With GGA-PBE, we obtain for cubic Mo4GaSe8 (under biaxial strain of +1.6% in the (001) plane) (remark: doubtful) a DOS within ~0.4 eV of EF of 0.366 states/eV per atom.
With MACE-MPA-0 (machine-learned potential), we obtain for Sr2MgWO6 (Fm-3m) a bulk modulus B of 129 GPa.
Measurements on CuCl (F-43m) find a volume of 19.90 Å³/atom (diffraction). With PBE+D3(BJ), we obtain for zinc-blende CuCl an average volume per atom of 19 Å3/atom.
Calculations on hexagonal Li3Ag (P6_3/mmc, #194) with GGA-PBEsol yield a computed band gap Eg of 0.0 eV.
Calculations on tetragonal In2AsP (P-4m2, #115) (ε_[001] = -1%, uniaxial) with GFN1-xTB (tight binding) (remark: without LO-TO splitting) yield a highest-frequency Γ mode without LO–TO splitting of 329 cm-1.
With GGA-PBE, we obtain for monoclinic In3GaP2As2 (Cm, #8) (under biaxial strain of -0.8% in the (010) plane) (remark: doubtful: the gap is so narrow that the bands may be crossed or inverted) a computed lowest direct band-gap energy E_dir of 0.058 eV.
Calculations on monoclinic PtAl3 (P2/m, #10) with GGA-PBE yield an average volume per atom of 17 Å3/atom.
With GGA-PBEsol, we obtain for trigonal Al2CS (P3m1, #156) (under biaxial strain of -2.4% in the (11-20) plane) (remark: doubtful) a harmonic mean of the directional hole effective masses of 0.526 m_0.
Calculations on Ba2TiTaO6 (P4/mmm) (+1.6% uniaxial strain along [001]) with r²SCAN yield an average volume per atom of 13 Å3/atom.
With DFT-LDA, we obtain for rhombohedral YGaO3 (R-3c, #167) an electron effective mass m* of 0.50 m_0.
With GGA-PBEsol, we obtain for tetragonal Co2NiCu (I4/mmm, #139) a heat of formation of 0.1 eV per atom.
With GW (G0W0@PBE), we obtain for trigonal Cd2ZnS3 (P3m1, #156) a computed lowest direct band-gap energy E_dir of 1.885 eV.
With GGA-PBE, we obtain for InBAs2 (P3m1) a DOS within ~0.2 eV of EF of 0.175 states/eV per atom and an average electron speed at the Fermi level of 4.131 10⁵ m/s.
With GGA-PBEsol, we obtain for a two-dimensional structure of GeSSe (remark: doubtful: the k-mesh, or the interpolation on it, may be too coarse; without LO-TO splitting) a highest-frequency Γ mode without LO–TO splitting of 365 cm-1.
With PET-OMat-S (machine-learned potential), we obtain for trigonal GaAl2 (P-3m1, #164) (under biaxial strain of +1.2% in the (0001) plane) (remark: without LO-TO splitting) a highest-frequency Γ mode without LO–TO splitting of 274 cm-1.
In experiments on GeO2 (P42/mnm), the formation enthalpy is -580.2 kJ/mol (crII, 298.15 K). Calculations on argutite (GeO2) (Pnnm starting model) with MACE-MPA-0 (machine-learned potential) yield a heat of formation of -1.8 eV per atom.